Task: estimate the r2SCAN+rVV10 result for Sr6Bi3O2 in I4/mmm, No. 139.
Answer: elongation of the Wulff polyhedron 1, equilibrium crystal shape (ECS) flatness 1.486, proportion of the equilibrium particle surface occupied by the dominant facet type 38 %, Wulff-averaged surface energy 0.59 J/m², E_form (5 nm NP) -1.626 eV/atom and Wulff crystal sphericity 0.89

Task: estimate the r²SCAN result for Hf2Zr8MnBi5 in I422, No. 97.
Answer: ΔEf -0.38 eV/atom

Q: What does r²SCAN give for Li3Y2Rh4 in P-3m1 (remark: with most of the surface rearranged)?
A: The Wulff-averaged surface energy is 1.176 J/m², the proportion of the equilibrium particle surface occupied by the dominant facet type is 23 %, the equilibrium crystal shape (ECS) flatness is 1.18, the elongation of the Wulff polyhedron is 1, the Wulff crystal sphericity is 0.96 and the E_form (5 nm NP) is -0.241 eV/atom.

Task: estimate the r2SCAN+rVV10 result for InSbTe4 in C2/m.
Answer: elongation of the Wulff polyhedron 1.04, equilibrium crystal shape (ECS) flatness 1.469, proportion of the equilibrium particle surface occupied by the dominant facet type 27 %, Wulff-averaged surface energy 0.26 J/m², E_form (5 nm NP) -0.077 eV/atom and Wulff crystal sphericity 0.90

Task: estimate the r2SCAN+D4 result for SbS in P-3m1, No. 164.
Answer: elastic shear modulus 17 GPa and elastic modulus (E) 44 GPa

Q: What does r²SCAN give for Gd3NSe3 in Pnma?
A: The cell volume per atom is 23.9 Å^3/atom.

Q: What does r²SCAN give for RbCu2I3 in Pnma?
A: The ΔEf is -0.71 eV/atom.

Q: What does OFR2 give for TiNiP in Pnma, No. 62?
A: The ΔEf is -1.08 eV/atom.

Task: estimate the r²SCAN result for CsSbCl4 in C2/m, No. 12.
Answer: r2SCAN electronic dielectric constant 3.48

Q: What does r²SCAN give for a (010) slab of Sc15RhMo8O48 in Fmm2, No. 42 (remark: may be polar)?
A: The E_surf is 1.01 J/m².

Q: What does HSE06+D3 give for Ag2InGaS4 in I-4, No. 82?
A: The computed smallest valence-to-conduction band separation at the same k-point is 1.93 eV, the computed Eg^SOC is 1.93 eV, the crystal density is 4.92 g cm⁻³ and the ΔE vs. competing phases is 0 meV/atom.

Task: estimate the QSGW result for zinc-blende GaSb in F-43m.
Answer: lowest direct quasiparticle bandgap at the QSGW level 1.17 eV
In the lab, GaSb (F-43m) shows a band gap of 0.81 eV (zincblende, 4 K).

Task: estimate the PBEsol result for Ti4Cr2Ge5 in Ibam, No. 72.
Answer: crystal density 6.92 g cm⁻³, ΔE vs. competing phases -4 meV/atom and Fermi-level density of states 0.69 per eV per atom

Q: What does r2SCAN+D4 give for GeSiTe3 in P-1, No. 2?
A: The elastic shear modulus is 7 GPa and the elastic modulus (E) is 18 GPa.

Task: estimate the r²SCAN result for Pd16C in Im-3m.
Answer: crystal density 11.52 g cm⁻³, cohesion energy 4.27 eV/atom and Fermi-level density of states 1.256 per eV per atom

Q: What does r2SCAN+rVV10 give for Sc3PTe3 in P21/m, No. 11?
A: The elastic shear modulus is 34 GPa and the elastic modulus (E) is 83 GPa.